* monoclinic InGaO3(100) (No. 12), 12.9 Å thin film: GLLB-SC calculated smallest direct gap 3.770 eV; vs expt.: bulk InGaO3 (β-Ga2O3 type, C2/m): band gap 3.3 eV (approximate)
* Ga2In3As5 (No. 160): r2SCAN (remark: doubtful: the gap is so narrow that the bands may be crossed or inverted) calculated smallest direct gap 0.074 eV
* Bi3SbSe2Te4 (Cm), (010) surface, 4.3 Å film: PBE calculated smallest direct gap 1.155 eV
* Th2CeO6 (No. 71): HSE06 calculated smallest direct gap 3.517 eV
* TaNbMo2O11 (No. 160): HSE06@PBE calculated smallest direct gap 4.185 eV
* CaMg2Bi2(11-20) (No. 164), 9.6 Å thin film: HSE06 calculated smallest direct gap 1.060 eV
* WMoS4 (No. 8), freestanding sheet, layer number N = 1: optB88-vdW calculated smallest direct gap 1.759 eV; vs expt.: bulk Mo0.5W0.5S2 (alloy, 2H, P63/mmc): smallest direct gap 1.94 eV (80 K, reflectance spectroscopy)
* Ge2Sb2S5 (No. 164), freestanding sheet, layer count 2: HSE06@PBE calculated smallest direct gap 0.811 eV